Simulation summary

* Pt2NiCu9 [No. 123], +3.6% shear, axes [001] and [100]: WC theoretical Eg 0.00 eV
* KLaRu2O6 [No. 38], +2.4% biaxial strain parallel to (001): DFT-PBEsol maximum first-shell Ru–neighbour separation r_max 2.075 angstrom, lattice strain perpendicular to the (001) planes -2.405 %
* PtNi2Sn [No. 225]: DFT-PBEsol E_f -0.25 eV/atom
* MoS2, isolated sheet, biaxial strain ε∥ = +1%: DFT-PBEsol electron work function 5.78 eV
* Co2Pt3Ni [No. 12], -1.5% equibiaxial strain in (001), other strain components zero: EAM (force field) energy relative to the unstrained structure 8.987 meV per atom, mean in-plane stress σ∥ (positive = tensile) -7.654 GPa
* hexagonal BaTiS3 [No. 194]: SevenNet-l3i5 (machine-learned potential) V/N 23.5 Å^3/atom [measured: volume 22.92 Å³/atom (diffraction)]
* H2ZnSO5 [No. 2]: mBJ (remark: doubtful: the differences between the cells may be largely numerical noise or rounding) CBM effective mass 0.57 m0
* YScGaN3 [No. 107]: MACE-MPA-0 (machine-learned potential) E_f -1.11 eV/atom